First-principles data

Calculations on the Ba-Au-In compound Ba$_{3}$Au$_{4}$In$_{2}$ (space group No. 12) (-2.4% uniaxial strain parallel to [010]) with GGA-PBEsol yield a V/N of 28.2 Å3/atom.

Calculations on Sr$_{2}$CuZn$_{2}$Sb$_{3}$ (strontium copper zinc antimonide) (space group No. 194) (at p = 1 GPa) with GGA-PBEsol yield a V/N of 25.5 Å3/atom.

With GGA-PBEsol, we obtain for V$_{2}$FePtNi$_{4}$Pd$_{4}$ (space group No. 1) a V/N of 12.7 Å3/atom.

Calculations on Cr$_{2}$ZrS$_{4}$ (chromium zirconium sulfide) (space group No. 12) (ferromagnetic (001) sheets with alternating magnetization) with GGA-PBEsol yield a V/N of 16.6 Å3/atom.

Calculations on Al$_{5}$NPAs$_{3}$ (space group No. 160) with PET-MAD-S 1.6 (machine-learned potential) yield a V/N of 19.7 Å3/atom.

With vdW-DF-cx, we obtain for YAuZn$_{2}$Ge (yttrium gold zinc germanide) (space group No. 107) a V/N of 18.4 Å3/atom.

With LDA, we obtain for the Nb-Ag compound NbAg$_{2}$ (space group No. 191) a V/N of 16.2 Å3/atom.

Calculations on Sr$_{3}$Hg$_{2}$P$_{4}$ (strontium mercury phosphide) (space group No. 12) (under biaxial strain of +1% in the (010) plane) with GGA-PBEsol yield a V/N of 24.3 Å3/atom.

With LDA, we obtain for lead(II) selenide (PbSe) (space group No. 139) a V/N of 28.0 Å3/atom. In experiments on PbSe (Fm-3m), the volume is 28.45 Å³/atom (120 K, diffraction).

Calculations on CaMgSn2P4 (space group I-4) with r²SCAN yield a V/N of 26.9 Å3/atom.

With GGA-PBEsol, we obtain for Mn$_{3}$Sn$_{2}$Se$_{2}$ (manganese tin selenide) (space group No. 166) (ferromagnetic configuration) a V/N of 16.9 Å3/atom.

With Stillinger-Weber (force field), we obtain for Zn5S3Se2 (space group R3m) (-2.25% uniaxial strain along [0001]) a V/N of 20.9 Å3/atom.